Computed values

| compound | symmetry | system | theory | remark | volume [Å³/atom] | measured |
|---|---|---|---|---|---|---|
| SrAl₂Se₄ | Cccm, #66 | - | PBEsol | - | 26.0 | - |
| Sc₂In₂AlN₅ | R-3m, #166 | at p = 3 GPa | SOGGA | - | 11.0 | - |
| ordered Hf₀.₅Ti₀.₅S₂ | P-3m1, #164 | biaxially strained by +1.2% in the (0001) plane | PET-MAD-S 1.6+D3(BJ) (machine-learned potential) | - | 21.1 | - |
| NbN | P-62m, #189 | - | LDA | - | 11.3 | NbN (Fm-3m): volume 10.52 Å³/atom (diffraction) |
| cubic Na₃Sb | Fm-3m, #225 | - | r²SCAN | - | 25.8 | Na3Sb (P63/mmc): volume 29.48 Å³/atom (diffraction) |
| In₂Se₂S | Cm, #8 | - | rVV10 | - | 27.3 | - |
| Hf₃SnO₈ | P2, #3 | - | SOGGA11 | - | 12.4 | - |
| Cs₂Mg₂PBi | P4mm, #99 | - | PBEsol | - | 32.5 | - |
| MgSiO₃ post-perovskite | Cmcm, #63 | - | PBEsol+D3(BJ) | - | 8.1 | MgSiO3 (Pbca): volume 10.40 Å³/atom (diffraction) |
| Heusler YPd₂Sn | - | at p = 7.5 GPa | r2SCAN+SOC | - | 18.2 | YPd2Sn (Fm-3m) at ambient pressure: volume 18.81 Å³/atom (diffraction) |
| Sn₂Si₃C₃ | Pm, #6 | - | MS-B86bl | - | 15.2 | - |
| MnGa2Se4 | I-4 | - | PBEsol | - | 24.1 | volume 24.76 Å³/atom (diffraction) |
| W | Pm-3n | - | HSE06 | - | 16.0 | volume 16.42 Å³/atom (diffraction) |
| NbSe₂Br₂ | P-1, #2 | - | r2SCAN+D3(BJ) | - | 26.1 | volume 26.08 Å³/atom (293 K, diffraction) |
| WO₃ | P-42₁m, #113 | - | r²SCAN | - | 13.9 | WO3 (P21/c): volume 13.22 Å³/atom (diffraction) |
| AuI | Cmme | - | optB88-vdW | - | 33.3 | AuI (P42/ncm): volume 32.48 Å³/atom (diffraction) |
| γ-TiAl | P4/mmm, #123 | - | r²SCAN | - | 16.1 | - |
| wurtzite CdTe | P6₃mc, #186 | - | PBEsol | - | 34.2 | CdTe (F-43m): volume 34.01 Å³/atom (diffraction) |
| Sc₂In₃AlN₆ | Cmmm, #65 | - | PBEsol | - | 11.5 | - |
| AuInTe₂ | I-42d, #122 | - | MACE-MPA-0 (machine-learned potential) | - | 34.3 | - |
| Mg₄SnS₅ | Immm, #71 | - | PBEsol | - | 18.9 | - |
| cubic SrCl₂ | - | - | rVV10 | - | 28.3 | volume 28.23 Å³/atom (diffraction) |
| Pt7Ni2 | P-31m | - | SevenNet-0 (machine-learned potential) | - | 14.8 | - |
| NaVCl₆ | R-3, #148 | - | r²SCAN | doubtful: two programs disagree under PBEsol | 26.8 | - |
| Cr5MoSi2 | P-4m2 | - | r²SCAN | - | 11.9 | - |
| Ba₂GaO₃Cl | P4/nmm, #129 | - | MACE-MPA-0 (machine-learned potential) | - | 18.5 | - |
| HfZrMo₂Si₂ | Cm, #8 | - | HSE03 | - | 16.4 | - |
| Pb₂SiGeC₂ | P3m1, #156 | - | HSE06 | - | 18.9 | - |
| LaFe2P2 | I4/mmm | at 6 GPa | CHGNet 0.3.0 (machine-learned potential) | - | 14.8 | - |
| ilmenite-type CaPbO₃ | - | - | HSE06 | - | 14.4 | - |
| K₂C₄N₄IBr | C2/m, #12 | - | AM05 | - | 26.3 | - |
| Mg₂Cd₂HgTe₅ | R3m, #160 | at p = 1.5 GPa | PET-MAD-S 1.6 (machine-learned potential) | - | 33.4 | - |